{"compound": "PtRb₂C₂", "space_group": "P-3m1, No. 164", "method": "PET-OMAD-S (machine-learned potential)", "V/N [Å^3/atom]": 25.6, "observed": "volume = 26.08 Å³/atom (diffraction)"}